cubic CoNiCuAl (space group F$\bar{4}$3m, No. 216) / PBE (remark: not the ground state) / density of electronic states g(E) within roughly 0.2 eV on either side of the Fermi level: 1.201 states/eV per atom / ⟨v$_{F}$⟩: 2.318 10⁵ m/s / spin polarization near the Fermi level: -56.26 % / largest atomic spin magnetic moment: 0.770 μ_B
NiSbS3, sheet / HSEsol (remark: doubtful: a missing or small moment may come from starting with too little spin, or none) / calculated bandgap energy: 0.82 eV
monoclinic NiMo$_{3}$ (space group P2/m, No. 10) / PBEsol / mean atomic volume: 14.2 Å³/atom
trigonal TaSn$_{4}$S$_{10}$ (space group P$\bar{3}$m1, No. 164) / rVV10 / mean atomic volume: 22.9 Å³/atom
rhombohedral Zr$_{3}$Ta$_{5}$C$_{8}$ (space group R$\bar{3}$m, No. 166) / PBE / density of electronic states g(E) within roughly 0.4 eV on either side of the Fermi level: 0.280 states/eV per atom
monoclinic ordered Hf$_{0.25}$Ti$_{0.75}$O$_{2}$ (space group C2/m, No. 12), shear strain of +0.75% between the [100] and [010] directions / PBEsol / average nearest-neighbor distance ⟨d$_{NN}$⟩: 1.957 angstrom / minimum first-shell distance around Ti: 1.935 angstrom / longest Ti bond length in the first coordination shell: 2.013 angstrom
rhombohedral dirhodium trisulfide (space group R$\bar{3}$c, No. 167), under an applied pressure of 1.5 GPa / vdW-DF / lowest zone-centre optic mode frequency (negative when imaginary): 145.7 cm^-1
beta-trisilicon tetranitride (space group P6$_{3}$/m, No. 176), +1.6% strain along [0001], no Poisson relaxation / HSE06@PBE / calculated smallest direct gap: 5.732 eV; vs measured: unstrained Si3N4 (cubic spinel, Fd-3m): band gap = 4.8 eV (powder, soft X-ray absorption and emission spectroscopy)